First-principles data

Ge$_{3}$Si$_{7}$ (space group No. 160), neutral Si antisite on the Ge site (next to 4 Ge), 40-atom cell, Si-rich growth conditions | PET-MAD-S 1.6 (machine-learned potential) | formation enthalpy 0.00 eV
In2TeSe (space group P1), neutral Te vacancy (site 2 of 4), 32-atom cell, from the pure elements | DFT-LDA (remark: doubtful: it includes the strain energy of another functional's geometry) | formation enthalpy 1.50 eV
PdCu$_{7}$ (space group No. 47), substitutional Cd impurity at the Cu site (site 4 of 4), Cd doping level: 14.3% | DFT-LDA | lattice parameter along the a axis 2.701 angstrom | b lattice parameter 5.345 angstrom | unit cell dimension c 6.838 angstrom | average distance from the dopant site to its 12 nearest neighbors 2.687 angstrom | relative variation of the volume per atom 8.034 %
Ga$_{4}$AlSb$_{5}$ (space group No. 44), (100) slab, 8.7-Å-thick slab | revTPSS (remark: doubtful: it includes the strain energy of another functional's geometry) | surface energy γ 0.51 J/m^2
CdHgSe2 (space group P3m1) | PET-OMAD-S (machine-learned potential) | volume per atom 28.5 Å³/atom
NaTaO3 (space group R3c), (11-20) surface, 11.0 Å film | PBE0@PBE | calculated minimum vertical band gap 5.528 eV; vs experiment: bulk NaTaO3 (perovskite, Pnma): band gap = 4.0 eV (approximate)
lonsdaleite (C), (10$\bar{1}$1) slab, 16.4 Å thick hydrogen-passivated film | GGA-PBE | EA 0.86 eV
inverse Heusler Mn$_{2}$RuSi, neutral Mn-site vacancy (next to 4 Mn and 4 Ru), supercell size: 32 atoms | GGA-PBE (remark: doubtful: the cells may be in different spin or electronic states, so their differences needn't come from the stated change) | electronic DOS in a window of about ±0.4 eV centered on the Fermi energy 0.666 states/eV per atom | spin polarization near E$_{F}$ 26.66 % | cell spin magnetic moment 18.7 μB | highest spin magnetic moment among all atomic sites 2.609 μB
Ta2Se3S (space group P3m1), neutral S vacancy, 24-atom cell, from the pure elements | DFT-LDA (remark: doubtful: it includes the strain energy of another functional's geometry) | formation enthalpy 3.69 eV
In$_{2}$GaAlSb$_{4}$ (space group No. 1) | r²SCAN | calculated maximum gap around the Fermi energy 0.375 eV | calculated energy gap between occupied and unoccupied states 0.375 eV
TiAg$_{3}$ (space group No. 221), (111) slab, 7.1-Å-thick slab | LDA (VWN) | electronic DOS in a window of about ±0.2 eV centered on the Fermi energy 1.402 states/eV per atom | spin polarization near E$_{F}$ 52.28 % | highest spin magnetic moment among all atomic sites 1.201 μB
CdHgS2 (space group Pca21), (100) surface, 3.6 Å film | r2SCAN+D3(BJ) | E$_{vac}$ − E$_{VBM}$ 5.74 eV
L11 NiCu (space group No. 166), (10$\bar{1}$0) slab, 4.4-Å-thick slab | GGA-PBE | calculated energy band gap 0.00 eV
B2 NiAl, (110) slab, 8.1-Å-thick slab | optB86b-vdW | work function φ 4.91 eV; vs experiment: work function = 4.81 eV (CsCl structure (B2), (110) face, photoemission low-energy cutoff)
WGe$_{2}$ (space group No. 139), (001) slab, 8.3-Å-thick slab | GGA-PBE | work function φ 4.53 eV
Al$_{2}$AsSb (space group No. 3), substitutional Ga impurity at the Al site (site 2 of 2), substituted fraction x = 1/12 | SCAN (remark: doubtful: it includes the strain energy of another functional's geometry) | substitutional energy 0.30 eV
Al$_{2}$PAs (space group No. 8), (010) slab, 9.9-Å-thick slab | GGA-PBEsol | E$_{vac}$ − E$_{VBM}$ 5.52 eV
Li$_{9}$BiSb$_{2}$ (space group No. 71) | WC (remark: doubtful: it includes the strain energy of another functional's geometry) | mixing energy relative to Li$_{3}$Sb and Li$_{3}$Bi in the Fm$\bar{3}$m structure 1.282 meV atom⁻¹
Cu3SbSe4 (space group I-42m) | GGA-PBE | lattice parameter along the a axis 5.734 angstrom | unit cell dimension c 11.41 angstrom; vs experiment: a = 5.654 Å
NiAs-type FeTe | PET-OMat-S (machine-learned potential) | ΔH$_{f}$ 0.08 eV/atom
ScGaO3 (space group Pnma), (001) surface, 5.0 Å film | GGA-PBEsol | E$_{vac}$ − E$_{VBM}$ 6.60 eV
SrPd$_{2}$As$_{2}$ (space group No. 123) | r²SCAN | lattice parameter along the a axis 4.290 angstrom | unit cell dimension c 5.504 angstrom
HfSnS$_{4}$ (space group No. 74) | GGA-PBEsol | average electron effective mass 0.26 m₀
ThTe$_{3}$ (space group No. 11), ultrathin sheet, 2L | rVV10 | cleaving energy 0.36 J/m^2